Simulation summary

Crystal; Symmetry; Case; Functional; Remark; Result; measured
tetragonal ordered Hf0.75Zr0.25O2; I-42m; -; PBEsol; doubtful; hole eff. mass (directional harmonic avg.) 1.276 m₀; -
rhombohedral BaSrHf2O6; R3m; constrained to the BaSrTi2O6 lattice; rSCAN; -; hole eff. mass (directional harmonic avg.) 1.124 m₀; -
trigonal Bi5AsSe3Te3; P3m1; -; LDA; doubtful: the gap is so narrow that the bands may be inverted; hole eff. mass (directional harmonic avg.) 0.262 m₀; -
monoclinic Pb3Ta2O8; C2; -; PBEsol; -; hole eff. mass (directional harmonic avg.) 1.257 m₀; -
tetragonal ordered CsCl0.5Br0.5; P4/mmm; biaxially strained by -3% in the (001) plane; r2SCAN; doubtful; hole eff. mass (directional harmonic avg.) 1.233 m₀; -
orthorhombic HgZnPI; Pmm2; -; PBEsol; -; hole eff. mass (directional harmonic avg.) 0.376 m₀; -
GaAlO3; R3c; +3% uniaxial strain along [0001]; PBEsol; -; "hole eff. mass (directional harmonic avg.) 1.415 m₀; elastic strain energy 8.433 meV atom⁻¹; uniaxial stress σ (positive in tension) 10.19 GPa"; -
Mg3Zn2O5; R-3m; at 4 GPa; PBE+U; -; hole eff. mass (directional harmonic avg.) 1.321 m₀; -
YLuAl2O6; P-3m1; -0.8% biaxial strain in the (0001) plane; PBE; -; "hole eff. mass (directional harmonic avg.) 1.206 m₀; elastic strain energy 1.237 meV atom⁻¹; average in-plane normal stress (+ tensile, − compressive) -1.911 GPa"; -
orthorhombic CaSrHf2O6; Pmm2; constrained to the CaSrTi2O6 lattice; r2SCAN; doubtful; hole eff. mass (directional harmonic avg.) 2.549 m₀; -
monoclinic Cd3STe2; Cm; +2.4% (001) biaxial strain, out-of-plane dimension fixed; r2SCAN; -; "hole eff. mass (directional harmonic avg.) 0.230 m₀; elastic strain energy 10.07 meV atom⁻¹; average in-plane normal stress (+ tensile, − compressive) 2.226 GPa"; -
monoclinic Ge2Bi2SeTe4; Cm; +3% (001) biaxial strain, out-of-plane dimension fixed; r2SCAN; -; hole eff. mass (directional harmonic avg.) 0.178 m₀; -
tetragonal CuGaI4; I-4; biaxially strained by +0.75% in the (001) plane; PBEsol; -; "hole eff. mass (directional harmonic avg.) 0.755 m₀; elastic strain energy 0.063 meV atom⁻¹; average in-plane normal stress (+ tensile, − compressive) 0.059 GPa"; -
tetragonal Hf2ZrTiO8; P-42m; uniaxial strain ∥ [100]: -0.75%; LDA; doubtful; hole eff. mass (directional harmonic avg.) 2.173 m₀; -
monoclinic ordered Ge2.5Sn0.5N4; Pm; biaxially strained by -1% in the (100) plane; r2SCAN; doubtful; hole eff. mass (directional harmonic avg.) 3.732 m₀; -
Sn3GeO8; Cmmm; +2% uniaxial strain along [010], other dimensions held; PBEsol; -; "hole eff. mass (directional harmonic avg.) 1.443 m₀; elastic strain energy 5.091 meV atom⁻¹; uniaxial stress σ (positive in tension) 7.403 GPa"; -
CdAl4O7; C2/c; -1.2% uniaxial strain along [100]; WC; doubtful; hole eff. mass (directional harmonic avg.) 1.592 m₀; -
monoclinic Sc4InBN6; Cm; -; PBEsol; -; hole eff. mass (directional harmonic avg.) 0.639 m₀; -
cubic NaPF6; Fm-3m; -; rev-vdW-DF2; doubtful; hole eff. mass (directional harmonic avg.) 5.907 m₀; -
rhombohedral ScIn3O6; R3; biaxially strained by +1.6% in the (0001) plane; PBE; doubtful; hole eff. mass (directional harmonic avg.) 2.310 m₀; -
MgGeN2; P3m1; -; GLLB-SC; doubtful; hole eff. mass (directional harmonic avg.) 0.864 m₀; -
rhombohedral AsI3; R-3; -; r2SCAN; -; hole eff. mass (directional harmonic avg.) 1.317 m₀; -
monoclinic InAl5PAs5; Cm; -; LDA; doubtful; hole eff. mass (directional harmonic avg.) 0.226 m₀; -
zinc-blende CuCl; F-43m; -; r2SCAN; -; hole eff. mass (directional harmonic avg.) 1.012 m₀; hole mass 2 m_e (from emission band temperature shift, exciton-electron collision emission)
tetragonal Pb2GaNbO6; P4/mmm; -; PBE; -; hole eff. mass (directional harmonic avg.) 0.463 m₀; -
Mg4SnGeSi2N8; P1; -; r2SCAN; -; hole eff. mass (directional harmonic avg.) 1.718 m₀; -
monoclinic SnWO5; Pm; biaxially strained by -1% in the (001) plane; PBE; doubtful; hole eff. mass (directional harmonic avg.) 2.151 m₀; -
cubic CsPbBr3; Pm-3m; -; PBEsol; -; hole eff. mass (directional harmonic avg.) 0.133 m₀; CsPbBr3 (Pnma): hole mass 0.24 m_e (single crystal, angle-resolved photoelectron spectroscopy)
InGaS2; P-6m2; -; PBE+D3(BJ); -; hole eff. mass (directional harmonic avg.) 0.351 m₀; -
monoclinic PtHgO2; P21/c; -; PBE; -; hole eff. mass (directional harmonic avg.) 0.862 m₀; -
elpasolite-type Cs2AgInF6; -; uniaxial strain ∥ [001]: -3%; PBEsol; -; "hole eff. mass (directional harmonic avg.) 1.810 m₀; elastic strain energy 2.935 meV atom⁻¹; uniaxial stress σ (positive in tension) -1.491 GPa"; -
Mg6S4SeTe; P3m1; -; PBEsol; -; "hole eff. mass (directional harmonic avg.) 0.453 m₀; Hill shear modulus 15.89 GPa; VRH-averaged elastic modulus E 43.17 GPa; elastic stiffness constant C11 75.15 GPa; elastic stiffness constant C12 42.80 GPa"; -